Calculations on BAl$_{2}$P$_{2}$As (#156) with r2SCAN yield a calculated band gap of 1.2 eV.
Calculations on C$_{6}$H$_{5}$NO$_{3}$ (#11) (under an applied pressure of 1 GPa) with r²SCAN+D3(BJ) yield a calculated band gap of 2.8 eV.
Calculations on Zr$_{2}$CdN (#63) with N12 yield a calculated band gap of 0.0 eV.
With HSE06, we obtain for Zr$_{3}$Rh$_{2}$PdAlIn$_{2}$ (#38) ((001) biaxial strain, ε = -2%) a calculated band gap of 0.0 eV.
With HSE06, we obtain for IrMn (P4/mmm) (+1.2% shear strain between [110] and [001]) a calculated band gap of 0.0 eV.
With MS1, we obtain for Pb$_{3}$MgSnSe$_{5}$ (#160) a calculated band gap of 0.3 eV.
Calculations on KCd$_{2}$InS$_{4}$ (#121) with PBEsol yield a calculated band gap of 1.2 eV.
Calculations on Ag$_{4}$Cu$_{3}$Al (#139) (+3.6% [001] uniaxial strain, lateral dimensions fixed) with LDA yield a calculated band gap of 0.0 eV.
With OFR2, we obtain for MgCo$_{4}$Ga$_{3}$ (#166) a calculated band gap of 0.0 eV.
With HSE06, we obtain for Ti5Zn3 (Cmmm) (on the lattice of Ti5Al3) a calculated band gap of 0.0 eV.
Calculations on Na$_{2}$Li$_{2}$TaO$_{4}$ (#12) with HSE06 (remark: doubtful: a missing or small moment may come from starting with too little spin, or none) yield a calculated band gap of 0.0 eV.
Calculations on CrRuIrGa (#160) (-2% axial strain in the [1$\bar{1}$00] direction) with HSEsol (remark: doubtful) yield a calculated band gap of 0.2 eV.
Calculations on BaSc$_{4}$Ga$_{5}$ (#123) with WC+SOC yield a calculated band gap of 0.0 eV.
With evGW@r²SCAN, we obtain for In4Al2P5As (P3m1) (on the lattice of In4Ga2P5As) a calculated band gap of 1.7 eV.
Calculations on CIF3 (Cmc21) with HSE06+D3 yield a calculated band gap of 4.7 eV.
Calculations on Al7P2N3Sb2 (Cm) with OFR2 yield a calculated band gap of 0.0 eV.
Calculations on MnNbSe$_{3}$ (#11) (in the MnVSe$_{3}$ lattice) with HSE06 yield a calculated band gap of 0.0 eV.
With M05, we obtain for RaP$_{2}$O$_{6}$ (#162) a calculated band gap of 6.8 eV.
With HSE06, we obtain for Cu$_{2}$ZnZrSe$_{4}$ (#39) a calculated band gap of 0.5 eV.
Calculations on Cd2Pb3S3Se2 (Imm2) (on the lattice of Cd2Hg3S3Se2) with GW (G0W0@r²SCAN) yield a calculated band gap of 0.9 eV.
Calculations on Ba3In2O6 (I4/mmm) (-0.8% biaxial strain in the (001) plane) with WC yield a calculated band gap of 0.9 eV. As measured, unstrained Ba3In2O6 (tetragonal, I4/mmm) has a band gap of 2.8 eV (powder).
Calculations on MoSe$_{2}$ (#187) (under an applied pressure of 0.5 GPa) with HSE06+D3 yield a calculated band gap of 1.8 eV. In experiments on MoSe2 (P-6m2), the optical gap is 1.63 eV (film, 1 layer, 8 K, photoluminescence).
Calculations on C$_{3}$Si$_{7}$ (#8) ((001) biaxial strain, ε = +0.8%) with PBEsol yield a calculated band gap of 0.0 eV.
Calculations on Ta$_{5}$VRhNi (#25) with AM05 yield a calculated band gap of 0.0 eV.
Calculations on Li$_{2}$Ga$_{2}$S$_{3}$Te (#5) with PBEsol yield a calculated band gap of 2.5 eV.
With PBEsol, we obtain for ZrTiTa$_{12}$W$_{2}$ (#202) (+2% axial strain in the [110] direction) a calculated band gap of 0.0 eV.
With HSE06, we obtain for TlC$_{4}$O$_{2}$F$_{2}$ (#2) a calculated band gap of 4.0 eV.
With r2SCAN, we obtain for Pd$_{7}$Sn$_{3}$ (#12) (+3% biaxial strain parallel to (001), zero out-of-plane strain) a calculated band gap of 0.0 eV.
With WC, we obtain for Ta$_{3}$NiGe$_{2}$Si$_{2}$ (#25) a calculated band gap of 0.0 eV.
With LDA, we obtain for Ir$_{2}$Ni$_{2}$Ge$_{3}$Si (#6) ((010) biaxial strain, ε = -1.5%) a calculated band gap of 0.0 eV.
With SCAN, we obtain for Cs$_{2}$PbF$_{2}$Br$_{4}$ (#139) a calculated band gap of 1.5 eV.
Calculations on C$_{5}$H$_{5}$Br$_{2}$N (#29) with rVV10 yield a calculated band gap of 2.3 eV.